Calculated properties

Cs$_{3}$Cu$_{2}$I$_{5}$ (space group Pnma), using the r2SCAN-rVV10 relaxed structure
functional: an optimally tuned hybrid with spin-orbit coupling
calculated E$_{g}$^dir: 5.29 eV
expt.: band gap 3.8 eV (single crystal)

Na2In2GeS6 (space group Cc)
functional: rVV10
calculated E$_{g}$^dir: 1.90 eV
expt.: band gap 3.17 eV (powder, 298 K, UV-vis diffuse reflectance)

Na$_{3}$Sn$_{2}$ClF$_{6}$ (space group R$\bar{3}$c)
functional: r2SCANh
calculated E$_{g}$^dir: 4.52 eV

Th3P4-type trizirconium tetranitride
functional: HSEsol
calculated E$_{g}$^dir: 1.54 eV
expt.: band gap 1.6 eV (cubic (c-Zr3N4))

orthorhombic lithium copper vanadate
functional: HSEsol
calculated E$_{g}$^dir: 3.42 eV
expt.: optical gap 2.15 eV (single crystal, along b, ellipsometry on cooling)

calcite-type iron(II) carbonate
functional: B3LYP
calculated E$_{g}$^dir: 3.79 eV

orthopyroxene-type manganese metagermanate
functional: HSE06+D3
remark: D3 may have made this false
calculated E$_{g}$^dir: 2.79 eV

RbFeMo2O8 (space group P-3m1)
functional: r2SCAN+U
calculated E$_{g}$^dir: 2.93 eV